With RS-DDH, we obtain for LiAgC2N2 (space group R-3m) a computed smallest direct gap of 4.010 eV and a median energy of the optical transitions of 9.293 eV. Calculations on AgCuZnSnTe4 (space group Ama2) with HSE06 (remark: doubtful: it includes the strain energy of another functional's geometry) yield an energy relative to the I-4 order of 34.54 meV/atom. Calculations on HfZr2NbS8 (space group I4/mmm) with r²SCAN yield a density of 4.976 g/cm³, a mean distance to the nearest neighbour of 2.656 Å, a lattice constant a of 6.187 Å, a lattice constant c of 12.38 Å and a mean distance from the S site to its 4 nearest neighbours of 2.680 Å. With HSE06, we obtain for Cu2GaMnSe4 (space group Ama2) (remark: not the ground state) a computed band gap of 0.0 eV. Calculations on palmierite-type Ba3Nb2O8 (space group R-3m) (under 4.5 GPa pressure) with SevenNet-l3i5 (machine-learned potential) yield a volume of 17 Å³ per atom. When Ba3Nb2O8 (R-3m) at ambient pressure is measured, the volume is 17.29 Å³/atom (diffraction). With optB88-vdW, we obtain for CsMgIrCl6 (space group P312) (remark: doubtful) a hole mass (harmonic mean over directions) of 3.304 m_e. Calculations on NiSiS2Se (space group C2/m) with rev-vdW-DF2 yield a density of 3.705 g/cm³, a mean distance to the nearest neighbour of 2.196 Å, a lattice constant a of 14.15 Å, a lattice constant b of 3.357 Å, a lattice constant c of 9.039 Å and a β of the conventional cell of 106.3 °. With MACE-MPA-0 (machine-learned potential), we obtain for HfNb5CrN7 (space group I4mm) a shear modulus (Hill average) of 70.31 GPa, a Young's modulus (Hill average) of 194.4 GPa, an elastic constant C11 of 399.5 GPa, an elastic constant C12 of 276.5 GPa, an elastic constant C13 of 173.3 GPa and an elastic constant C33 of 445.0 GPa. With PET-OMat-S (machine-learned potential), we obtain for CuCoGe (space group P-62m) a bulk modulus of 145 GPa. Calculations on HfSn2S6 (space group C2/m) with r²SCAN+D3(BJ) yield a hole mass (harmonic mean over directions) of 0.755 m_e. With r²SCAN, we obtain for CaCuAsF (space group P4/nmm) (-1% strain applied along the [100] axis) a lattice constant c of 9.120 Å, a density of 5.036 g/cm³, a mean distance to the nearest neighbour of 2.378 Å, a shortest distance from Ca to its first shell of neighbours of 2.309 Å, a longest distance from Ca to its first shell of neighbours of 2.322 Å and a mean transverse strain of 0.357 %. Calculations on GaBr2I (space group C2/m) with rev-vdW-DF2 yield a mean electron effective mass of 1.06 electron masses. Calculations on C49 zirconium disilicide with TPSS yield a reflectance at 589 nm of 53.89 %, a refractive index at 589 nm of 4.471, an extinction coefficient at 589 nm of 2.976, a refractive index at 193 nm of 1.512 and an extinction coefficient at 193 nm of 2.997. Experiment gives it a refractive index of 3.544. With GGA-PBEsol, we obtain for Li2GeTe3 (space group Cm) (Cm ordering) a mean electron effective mass of 0.18 electron masses. With r²SCAN+SOC, we obtain for Hf2Ti2IrCu (space group P4/mmm) (-1.2% isotropic strain within the (001) plane) a density of states within about 0.2 eV of the Fermi level of 0.422 states/eV per atom, an energy relative to the unstrained cell of 3.413 meV/atom and a mean in-plane stress, positive in tension of -2.679 GPa. Calculations on LaMn2Sn2 (space group I4/mmm) with MACE-MPA-0 (machine-learned potential) (remark: not the ground state) yield a lowest optical phonon at the zone centre (negative if imaginary) of 76.13 cm⁻¹.